Calculated properties

| crystal | space group | method | result | experiment |
|---|---|---|---|---|
| ordered Sn₀.₁₂₅Si₀.₈₇₅ | P3m1 | DFT-PBEsol | calculated density 3.035 g/cm³; nearest-neighbor distance averaged over all atoms 2.383 Å; cell length a 3.914 Å; lattice constant c 13.00 Å; mean distance d_avg of the 4 nearest atoms from the Sn site 2.523 Å | - |
| Al₃P₂Sb | Imm2 | DFT-PBEsol | calculated density 3.178 g/cm³; nearest-neighbor distance averaged over all atoms 2.414 Å; cell length a 4.026 Å; b 12.07 Å; lattice constant c 5.689 Å; mean distance d_avg of the 4 nearest atoms from the Sb site 2.630 Å | - |
| WVTa₂C₂ | P3m1 | DFT-PBEsol | calculated density 13.68 g/cm³; nearest-neighbor distance averaged over all atoms 2.111 Å; cell length a 3.035 Å; lattice constant c 9.442 Å; mean distance d_avg of the 3 nearest atoms from the W site 2.118 Å | - |
| Sr2Pb | Pnma | DFT-PBEsol | calculated density 5.628 g/cm³; nearest-neighbor distance averaged over all atoms 3.376 Å; cell length a 8.231 Å; b 5.434 Å; lattice constant c 10.09 Å; mean distance d_avg of the 9 nearest atoms from the Pb site 3.553 Å | a = 8.445, b = 5.391, c = 10.139 Å (diffraction, on the paper's own axes) |